Computed values

DFT (r2SCAN) run on orthorhombic RbGeBrCl2 [Pna2_1] finished: formation energy = -1.38 eV per atom
hybrid DFT (HSE06) run on trigonal Cd3SCl4 [P3m1] finished: calculated least direct gap = 2.96 eV
DFT (r2SCAN) run on rhombohedral cadmium titanate finished: static dielectric constant = 20.6; vs experiment: static permittivity = 27 (powder, in the basal plane, infrared reflectance)
DFT (r2SCAN) run on Li2PbSiO4 [I-42m] finished: magnetic moment = 0.00 μB per atom
DFT (r2SCAN) run on hexagonal NaSrP [P-62m] finished: formation energy = -0.99 eV per atom
DFT-PBEsol run on tetragonal SrTl4 [I4/m] finished: magnetic moment = 0.00 μB per atom
r²SCAN+rVV10 run on hexagonal CuAs [P6_3/mmc] finished: magnetic moment = 0.00 μB per atom
r²SCAN+U, with Ce³⁺ and U = 5 eV run on tetragonal CeRh4B4 [P4_2/nmc], U: 5, valence: 3 finished: band gap with the 4f electrons by r2SCAN+U = 0.00 eV
r²SCAN+rVV10 run on orthorhombic Ca3PbN [Pnma] finished: magnetic moment = 0.00 μB per atom
DFT (r2SCAN) run on cubic NbH (niobium monohydride) [Fm-3m] finished: magnetic moment = 0.00 μB per atom
r²SCAN, from the optical spectrum run on rhombohedral Li12Zn3Al3Sn2 [R3m] finished: plasma energy of the free electrons = 4.55 eV
DFT (r2SCAN) run on monoclinic CsRbAu [C2/m] finished: density = 4.08 g/cm³, energy above competing phases = 8 meV/atom, cohesive energy = 1.86 eV/atom, states at Fermi level = 0.64 per eV per atom
DFT (r2SCAN) run on CsTaWO6 [Cm] finished: volume = 16.1 Å³ per atom
DFT (r2SCAN) run on rhombohedral Ac3Cu2Se2 [R-3m] finished: magnetic moment = 0.00 μB per atom
hybrid DFT (HSE06) run on monoclinic Y2(CO3)3 (yttrium carbonate) [Cm] finished: electronic permittivity = 2.83, lowest optical vibration at Γ = 83 cm⁻¹, highest vibration at Γ, with the longitudinal shift = 1662 cm⁻¹
DFT (r2SCAN) run on monoclinic Mg4BeSi10O25 [Cc] finished: formation energy = -3.00 eV per atom